Calculated properties

rhombohedral SrIrGe2 (space group R-3m, #166), under biaxial strain of +2.25% in the (0001) plane, other dimensions fixed
functional: DFT (PBEsol)
softest optical mode frequency at q = 0 (negative if unstable): 68.84 cm^-1

triclinic ordered Ta0.5Nb0.5Mo4 (space group P-1, #2)
functional: PET-MAD-S 1.6 (machine-learned potential)
compression modulus: 177 GPa

orthorhombic MgZr3N (space group Pmmm, #47)
functional: OFR2
atomic volume: 18.8 Å³ per atom

orthorhombic Sr2Au (space group Pnnm, #58)
functional: DFT (PBEsol)
remark: without LO-TO splitting
highest phonon wavenumber at q = 0 (without LO–TO splitting): 131 cm^-1

trigonal CsGeSbI6 (space group P312, #149), with the lattice vectors of TlGeSbI6
functional: DFT (PBEsol)
remark: without LO-TO splitting
highest phonon wavenumber at q = 0 (without LO–TO splitting): 175 cm^-1

tetragonal NbZn2 (space group I4/mmm, #139)
functional: DFT (PBEsol)
transverse acoustic velocity vT in polycrystalline form: 2.817 km s⁻¹
elastic-constant Debye temperature TD: 381.1 K

TaIrGe (space group F-43m)
functional: AM05
mh* (harmonic average over directions): 0.661 m0

rhombohedral Sc2LaAl9 (space group R-3m, #166)
functional: PET-OMat-S (machine-learned potential)
formation energy per atom: -0.37 eV/atom

3R-TaS2, (0001) biaxial strain, ε = -1%
functional: rVV10
atomic volume: 19.7 Å³ per atom
measured: unstrained TaS2 (Fmm2): volume = 35.06 Å³/atom (diffraction)

monoclinic Ca2Ga4Se7S (space group Pm, #6)
functional: hybrid DFT (HSE06)
remark: doubtful: it includes the strain energy of another functional's geometry
ΔE_mix vs. Cccm CaGa2S4 and Cccm CaGa2Se4: 2.205 meV atom⁻¹

tetragonal V8Rh (space group I4/mmm, #139), under uniaxial strain of -1.2% in the [001] direction
functional: DFT (r2SCAN)
atomic volume: 13.2 Å³ per atom

rhombohedral Ca2LaTaO6 (space group R-3, #148), 20 GPa
functional: DFT (PBEsol)
softest optical mode frequency at q = 0 (negative if unstable): -52.32 cm^-1
one-third of the trace of the high-frequency dielectric tensor: 4.597
isotropically averaged refractive index n(λ → ∞): 2.144
ne − no: -0.053

rhombohedral Ti4BN3 (space group R-3m, #166)
functional: hybrid DFT (HSE06)
calculated bandgap energy: 0.00 eV

Ti6Al3C2N (space group Cm)
functional: MACE-MPA-0 (machine-learned potential)
formation energy per atom: -0.88 eV/atom

tetragonal MgSnO2 (space group I4mm, #107)
functional: r2SCAN+D3(BJ)
softest optical mode frequency at q = 0 (negative if unstable): 220.4 cm^-1

InGa5Sb6 (space group P-4m2)
functional: DFT (PBEsol)
formation energy per atom: -0.10 eV/atom

hexagonal Ti4AuAsN2 (space group P-6m2, #187)
functional: MACE-MPA-0 (machine-learned potential)
compression modulus: 168 GPa

LiZn2InO4 (space group I-42m)
functional: GW (G0W0@HSE06)
calculated lowest direct band-gap energy E_dir: 3.287 eV

monoclinic Hf2GeS4Se2 (space group Cm, #8)
functional: HSE06+D3(BJ)
calculated bandgap energy: 0.88 eV

hexagonal Zr2ZnC (space group P6_3/mmc, #194)
functional: DFT (r2SCAN)
formation energy per atom: -0.61 eV/atom

Nb2Ni2SiGe (space group Imma)
functional: DFT (PBEsol)
calculated bandgap energy: 0.00 eV

tetragonal W2Rh2CuAl3 (space group P4mm, #99)
functional: DFT (r2SCAN)
D_calc: 10.39 g/cc
average nearest-neighbor distance: 2.655 Å
cell length a: 3.786 Å
unit-cell parameter c: 8.004 Å
average of the 12 shortest interatomic distances from the Rh site: 2.685 Å

cubic PtCd2 (space group Fm-3m, #225)
functional: DFT (r2SCAN)
atomic volume: 21.6 Å³ per atom

orthorhombic Ca2Fe3CoSi4 (space group C222, #21)
functional: DFT (PBEsol)
calculated bandgap energy: 0.00 eV

LiCuSc2Se4 (space group I-42m)
functional: HSE12
atomic volume: 25.4 Å³ per atom

InGa2AlAs4 (space group Pmm2), +1.6% biaxial strain in the (001) plane, other dimensions held
functional: DFT (r2SCAN)
remark: without LO-TO splitting
highest phonon wavenumber at q = 0 (without LO–TO splitting): 359 cm^-1

orthorhombic ordered NbAs0.125P0.875 (space group Cmm2, #35), 3 GPa
functional: rev-vdW-DF2
density of states N(E) averaged over approximately EF ± 0.4 eV: 0.265 states/eV per atom

orthorhombic CsAuZnSe2 (space group Cmme, #67)
functional: hybrid DFT (HSE06)
formation energy per atom: -0.87 eV/atom

orthorhombic LaYMn2Fe2P4 (space group C222, #21)
functional: DFT (PBEsol)
density of states N(E) averaged over approximately EF ± 0.2 eV: 0.633 states/eV per atom
isotropic shear modulus μ (Hill approximation): 99.53 GPa
aggregate Young's modulus Y (VRH): 241.9 GPa
ν_VRH: 0.215
longitudinal wave velocity of the polycrystalline aggregate: 6.447 km s⁻¹
transverse acoustic velocity vT in polycrystalline form: 3.883 km s⁻¹

orthorhombic Ti3RuCN (space group Imm2, #44)
functional: DFT (r2SCAN)
atomic volume: 12.5 Å³ per atom

PbSn4SeTe4 (space group I4mm)
functional: DFT (r2SCAN)
softest optical mode frequency at q = 0 (negative if unstable): -78.61 cm^-1

rhombohedral BaSrSe2O6 (space group R-3, #148), under uniaxial strain of +1% in the [1-100] direction
functional: r2SCANh
calculated lowest direct band-gap energy E_dir: 5.786 eV